LaPd2Ge2 [I4/mmm], under 8 GPa pressure by r2SCAN => volume 18.3 Å³/atom
CoNi2Si6 [I4/mmm] by SevenNet-0 (machine-learned potential) => volume 13.2 Å³/atom
ZrTe2 [Fd-3m] by SevenNet-l3i5 (machine-learned potential) => volume 31.9 Å³/atom
KLaAl2Ge2 [Pmm2] by PBE => volume 25.5 Å³/atom
Ti6AlSiC4 [P-6m2], biaxially strained by +2% in the (0001) plane by PBEsol => volume 12.4 Å³/atom
MgCd2Zn3O6 [Cm], under uniaxial strain of -1.5% in the [001] direction by MACE-MPA-0 (machine-learned potential) => volume 13.7 Å³/atom
SnC [P6_3mc] by PBEsol => volume 16.1 Å³/atom
CsBa2AsCl2 [P-6m2], +1.5% uniaxial strain along [11-20] by PBE => volume 39.9 Å³/atom
NaCu3O2 [R-3m], at 2.5 GPa by PBEsol => volume 13.9 Å³/atom
ZrSSe [P3m1] by PBE+D3(BJ) => volume 23.1 Å³/atom
Si3C2 [R3m] by LDA => volume 11.7 Å³/atom
NbW [Cmmm], at 12 GPa by PBE => volume 16.2 Å³/atom
BiOF [Pbcm] by LDA => volume 14.2 Å³/atom; vs observed: BiOF (P4/nmm): volume = 14.66 Å³/atom (diffraction)
AuPb4 [Fd-3m] by PBEsol => volume 31.9 Å³/atom
Ga6P5As [Pmm2] by MACE-MPA-0 (machine-learned potential) => volume 21.3 Å³/atom
HgBe3S2Se2 [P3m1] by PBEsol => volume 18.0 Å³/atom
In2SbF [P-6m2], under 4 GPa pressure by rev-vdW-DF2 => volume 21.9 Å³/atom
Ni6SnO8 [Cc] by PBE+U => volume 18.4 Å³/atom
ordered Cd0.5Hg0.5ZrS3 [R32], biaxially strained by +1.6% in the (0001) plane by PET-OMAD-S (machine-learned potential) => volume 22.1 Å³/atom
CuGaSTe [I212121], -0.8% biaxial strain in the (010) plane by PBE => volume 23.3 Å³/atom
GeSi2N4 [P2_1/m], under uniaxial strain of -1.6% in the [010] direction by GFN1-xTB (tight binding) => volume 11.7 Å³/atom
ordered Ta0.5Nb0.5Co3 [P-6m2], under uniaxial strain of +1.2% in the [0001] direction by PBEsol => volume 11.6 Å³/atom
GeSi5 [I-4m2], at 1 GPa by MACE-MPA-0 (machine-learned potential) => volume 20.6 Å³/atom
GaAl2 [I4/mmm], at 5 GPa by MS2 => volume 15.6 Å³/atom